Computed values

With PBE, we obtain for A15 Nb3Ge [Pm-3n] (remark: doubtful: it includes the strain energy of another functional's geometry) a formation energy per atom of -0.3 eV atom⁻¹. With PET-OMAD-S (machine-learned potential), we obtain for KCuH3 [I4/mcm, No. 140] ((001) in-plane biaxial strain of +3%) a lowest optical-branch frequency at the BZ center (negative for an imaginary mode) of 92.54 cm⁻¹. With PET-OMAD-S (machine-learned potential), we obtain for TaNbAs2 [R-3m, No. 166] a compression modulus of 160 GPa. With PBEsol, we obtain for GeTiO4 [Cmmm] (on the lattice of GeSiO4) a lowest optical-branch frequency at the BZ center (negative for an imaginary mode) of -127.0 cm⁻¹, an average high-frequency dielectric constant of 5.583 and a mean long-wavelength refractive index of 2.363. Calculations on Ca2ZrRuO6 [P4/mmm] with PBEsol (remark: not the ground state) yield a formation energy per atom of -2.5 eV atom⁻¹. Calculations on Ca7La [P-6m2, No. 187] ((0001) in-plane biaxial strain of -1%) with r²SCAN yield an average volume per atom of 42 Å^3/atom. With PBE, we obtain for ZrPtAs2Cl2 [P2/m, No. 10] a density of states N(E) averaged over approximately E_F ± 0.2 eV of 0.364 states/eV per atom. In experiments on unstrained Ge (Fd-3m), the volume is 22.64 Å³/atom (298 K, diffraction). Calculations on 4H-germanium ((0001) in-plane biaxial strain of +1.5%) with Tersoff (force field) yield an average volume per atom of 23 Å^3/atom. With PBE0, we obtain for HgZnSeTe [R3m, No. 160] (-3% [0001] uniaxial strain, lateral dimensions fixed) a calculated smallest direct gap of 1.118 eV. Calculations on RuCoSi2 [P2_1, No. 4] with PBEsol yield an average volume per atom of 12 Å^3/atom. Calculations on Ga2AlAs3 [P3m1, No. 156] (P3m1 ordering, 33% unlike pairs) with HSE06@PBE yield a calculated band gap E_g of 1.2 eV. When NaBiO3 (R-3) is measured, the volume is 14.30 Å³/atom (diffraction). Calculations on ilmenite sodium metabismuthate [R-3, No. 148] with LDA yield an average volume per atom of 14 Å^3/atom. With PET-OMAD-S (machine-learned potential), we obtain for Ag2Cl [P-3m1, No. 164] an average volume per atom of 18 Å^3/atom. With PBEsol, we obtain for defect chalcopyrite mercury selenogallate (+1.5% [001] uniaxial strain, lateral dimensions fixed) (remark: doubtful) an average high-frequency dielectric constant of 9.000 and a mean long-wavelength refractive index of 3.000. Calculations on Al2NP [P-4m2, No. 115] (Pm ordering, 67% unlike pairs) with PBE0 (remark: doubtful: it includes the strain energy of another functional's geometry) yield an E − E(R3m ordering) of -65.51 meV atom⁻¹. Calculations on RuNbN [P3m1] with PBEsol yield a density of states N(E) averaged over approximately E_F ± 0.2 eV of 0.682 states/eV per atom and an avg. Fermi velocity v_F of 4.248 10⁵ m/s. With PW91, we obtain for HfO2 [P42/nmc] (+3% shear strain between [001] and [100]) a total energy per atom referenced to zero strain of 0.495 meV atom⁻¹ and a shear stress σ_s of 0.452 GPa. Calculations on Y2Sc3N5 [C2/m, No. 12] ((100) in-plane biaxial strain of +2%) with PET-MAD-S 1.6+D3(BJ) (machine-learned potential) yield an average volume per atom of 13 Å^3/atom. With RPBE, we obtain for hexagonal tungstia [P6/mmm, No. 191] (remark: doubtful: it includes the strain energy of another functional's geometry) a ΔE (vs. P-421m phase) of 41.45 meV atom⁻¹. Calculations on Sr2PdO3 [Immm, No. 71] ((100) in-plane biaxial strain of -1.5%) with PBE yield a calculated band gap E_g of 0.2 eV. Calculations on an atomically thin sheet of stannic selenide (under an in-plane biaxial strain of +3%) with MACE-MPA-0 (machine-learned potential) yield a lowest optical-branch frequency at the BZ center (negative for an imaginary mode) of 110.5 cm⁻¹. Experiment gives Nb2O5 (orthorhombic T-phase, Pbam) a band gap of 3.42 eV (powder, UV-vis spectroscopy). Calculations on B-diniobium pentoxide [C2/c, No. 15] with WC yield a calculated smallest direct gap of 2.679 eV. With PET-OMAD-S (machine-learned potential), we obtain for Sc2GaAl [Cmmm, No. 65] ((100) in-plane biaxial strain of +2.4%) a total energy per atom referenced to zero strain of 8.622 meV atom⁻¹ and a mean biaxial stress (tension positive) of 3.046 GPa. Experimentally, ZrC (Fm-3m) has a shear modulus of 170 GPa (cubic, polycrystal, 293 K), a Young's modulus of 414 GPa (cubic), a C11 of 472 GPa (cubic, single crystal, 298 K), a C12 of 98.7 GPa (rock salt, single crystal) and a C44 of 159.3 GPa (cubic, single crystal, 298 K). Calculations on rock-salt zirconium(IV) carbide [Fm-3m, No. 225] with MACE-MPA-0 (machine-learned potential) yield a Voigt–Reuss–Hill shear modulus of 187.9 GPa, a Hill Young's modulus E_H of 459.7 GPa, a c11 of 528.4 GPa, a c12 of 151.7 GPa and a c44 of 187.5 GPa.